First-principles data

CdSSeSn (space group R-3m, no. 166), lattice fixed to that of PbSnSSe | PET-MAD-S 1.6 (machine-learned potential) | lowest optical-branch frequency at the BZ center (negative for an imaginary mode) -82.90 1/cm
Ba2CaO3 (space group C2/c) | HSE06 | computed E_gap 4.53 eV
CuNbNi6 (space group Cmmm, no. 65), (001) biaxial strain, ε = -3% | MN15-L | electronic DOS in a window of about ±0.2 eV centered on the Fermi energy 0.886 states/eV per atom
Ti3SeS5 (space group P31m) | r²SCAN+D3(BJ) | ΔHf -1.54 eV per atom
Pt5W (space group P-62m, no. 189), +1% uniaxial deformation along [1-100] | EAM (force field) | lowest optical-branch frequency at the BZ center (negative for an imaginary mode) 49.44 1/cm
Ca3La3AsP2S3 (space group Cm) | PET-MAD-S 1.6 (machine-learned potential) | Voigt–Reuss–Hill shear modulus 37.35 GPa | VRH-averaged elastic modulus E 91.57 GPa | largest normal-mode wavenumber at the simulation cell's Brillouin-zone center 257.6 1/cm | ΔH_mix relative to CaLaAsS (R3m) and CaLaPS (R3m) -0.502 meV per atom | Poisson's ratio (Voigt–Reuss–Hill average) 0.226 | longitudinal sound velocity vl (polycrystalline) 5.095 km s⁻¹
ZrNbW2N4 (space group Pmm2) | PET-OMat-S (machine-learned potential) (remark: without LO-TO splitting) | highest phonon wavenumber at q = 0 (without LO–TO splitting) 629 1/cm
Al4As5Ga (space group I-4, no. 82) | GFN1-xTB (tight binding) | cell volume per atom 22.1 Å^3/atom
Ca4Cu4SbAs3 (space group I4mm) | LDA | electronic DOS in a window of about ±0.4 eV centered on the Fermi energy 0.125 states/eV per atom | ΔH_mix relative to CaCuAs (P4/nmm) and CaCuSb (P4/nmm) 11.61 meV per atom
CaMnAs (space group P4/nmm), on the lattice of BaMnAs | rVV10 (remark: without LO-TO splitting) | highest phonon wavenumber at q = 0 (without LO–TO splitting) 235 1/cm
AuCuGa2Se4 (space group I-42m) | HSE06 | cell volume per atom 23.3 Å^3/atom
HfSe2Te2Ti (space group Pm, no. 6), lattice fixed to that of HfZrSe2Te2 | optB88-vdW | electronic DOS in a window of about ±0.2 eV centered on the Fermi energy 0.341 states/eV per atom
AgAlZr2 (space group P4/mmm, no. 123), uniaxial [110] strain of +1.5%, laterally clamped | EAM (force field) | lowest optical-branch frequency at the BZ center (negative for an imaginary mode) 77.85 1/cm
MgSe2Sr (space group R-3m, no. 166) | PET-OMat-S (machine-learned potential) | cell volume per atom 25.8 Å^3/atom
CsGaS2 (space group R-3m, no. 166) | PBEsol | static dielectric constant ε0 18.0
Sr2GeO4 (space group Ama2) | HSE06 | computed E_gap 4.98 eV
BaF6W (space group P312, no. 149) | PBEsol | ΔHf -2.84 eV per atom
CdPb4STe4 (space group R-3m, no. 166), external pressure of 8 GPa | CAM-B3LYP | computed minimum vertical band gap 3.010 eV
YScTa (space group I4mm) | SevenNet-l3i5 (machine-learned potential) (remark: without LO-TO splitting) | highest phonon wavenumber at q = 0 (without LO–TO splitting) 219 1/cm
Fe5Pt (space group Cmmm, no. 65) | v2-sregTM | magnetization M 2.34 Bohr magnetons per atom
La2O2S3Sr2 (space group C2/m, no. 12) | r2SCAN (remark: without LO-TO splitting) | highest phonon wavenumber at q = 0 (without LO–TO splitting) 531 1/cm
BO4Sb (space group F-43m, no. 216) | PBEsol | longitudinal sound velocity vl (polycrystalline) 7.277 km s⁻¹ | transverse elastic wave velocity in the polycrystal 2.743 km s⁻¹ | Debye temperature (elastic) 350.7 K
Mg2SeTe (space group I-42d), +0.75% biaxial strain in the (100) plane | HSE03 | computed E_gap 3.01 eV
AsLa6P3Se2 (space group C2, no. 5), (100) biaxial strain, ε = +2.4% | r²SCAN+SOC | electronic DOS in a window of about ±0.4 eV centered on the Fermi energy 0.347 states/eV per atom | elastic strain energy 11.95 meV per atom | mean biaxial stress (tension positive) 2.758 GPa
CuTe2Y (space group R3m, no. 160), lattice fixed to that of CuInTe2 | GW (G₀W₀@r²SCAN) | computed E_gap 0.61 eV [observed: unstrained CuTe2Y (low-temperature trigonal, P-3m1): band gap 0.6 eV (ceramic)]
Ca2MgN2 (space group C2/m), +1% biaxial strain in the (001) plane | r2SCAN | cell volume per atom 17.6 Å^3/atom
C4SiTaTi6 (space group P-6m2, no. 187) | r²SCAN+rVV10+SOC | electronic DOS in a window of about ±0.4 eV centered on the Fermi energy 0.438 states/eV per atom
CaGeInRh3 (space group P-6m2, no. 187) | MS-PBEl | ΔHf -0.52 eV per atom
Al2BiGa2P2Sb (space group Pmm2, no. 25) | HISS | compression modulus 71 GPa
WNi6Zn (space group P4/mmm), +1% biaxial strain in the (001) plane | HSE06 | cell volume per atom 11.4 Å^3/atom
O8SeTe3 (space group C2, no. 5), external pressure of 2 GPa | HSE06 | computed minimum vertical band gap 4.270 eV
PSi (space group R3m, no. 160) | PBEsol on HSE06 bands + SOC | mobility of holes parallel to the basal plane at room temperature 141.0 cm²/Vs | 300 K hole mobility along the crystallographic c axis 640.6 cm²/Vs | longitudinal hole mobility μh (along the stress, T = 300 K) 141.0 cm²/Vs | μp (⊥ stress, avg., 300 K) 390.8 cm²/Vs